| crystal | symmetry | functional | cell volume per atom [Å³ per atom] | measured |
|---|---|---|---|---|
| AlB2-type HfB2 | #191 | LDA | 9.5 | volume 9.90 Å³/atom (diffraction) |
| CsLi2N | #1 | PBEsol | 20.4 | - |
| ordered Ca0.5Sr2.5As2 | #164 | LDA | 29.8 | - |
| Pt7Sn | #225 | r2SCAN | 15.8 | - |